Q: What does CHGNet 0.3.0 (machine-learned potential) give for V8AlGe2 (space group #12)?
A: The V/N is 14 Å³/atom.

Q: What does DFT (LDA) give for Rb3O4F (space group #139)?
A: The V/N is 18 Å³/atom.

Q: What does HSE06+D3 give for Al3GaTe10 (space group #1)?
A: The V/N is 33 Å³/atom.

Task: estimate the DFT-PBEsol result for SrVAlS4 (space group #125).
Answer: V/N 23 Å³/atom

Task: estimate the PET-OMat-S (machine-learned potential) result for Ta2Ti3Ru7 (space group P3m1).
Answer: V/N 16 Å³/atom

Q: What does DFT-PBEsol give for Zr4CoPt (space group #124)?
A: The V/N is 19 Å³/atom.

Task: estimate the DFT (r2SCAN) result for BaEuCu2Ga4 (space group Amm2).
Answer: V/N 21 Å³/atom

Task: estimate the DFT (r2SCAN) result for LaY3Hf3ZrO14 (space group #166).
Answer: V/N 13 Å³/atom

Task: estimate the DFT (r2SCAN) result for TaRhAl2 (space group #123).
Answer: V/N 15 Å³/atom

Q: What does DFT-PBEsol give for Sc2Mn3Zn3Cd (space group #8)?
A: The V/N is 15 Å³/atom.

Task: estimate the SevenNet-l3i5 (machine-learned potential) result for ZrAu2Al (space group #225).
Answer: V/N 19 Å³/atom

Task: estimate the SevenNet-0 (machine-learned potential) result for WCo5 (space group #6).
Answer: V/N 12 Å³/atom

Q: What does DFT-PBEsol give for Nb5Co6Pt (space group #71)?
A: The V/N is 14 Å³/atom.

Experimentally, CuInSe2 (I-42d) has a volume of 24.24 Å³/atom (diffraction).
Task: estimate the OFR2 result for CuInSe2 (space group I-42m).
Answer: V/N 26 Å³/atom

Task: estimate the PET-OMat-S (machine-learned potential) result for ScCoPtGa (space group #216).
Answer: V/N 15 Å³/atom

Q: What does DFT-PBEsol give for ZrTi2In5 (space group #139)?
A: The V/N is 20 Å³/atom.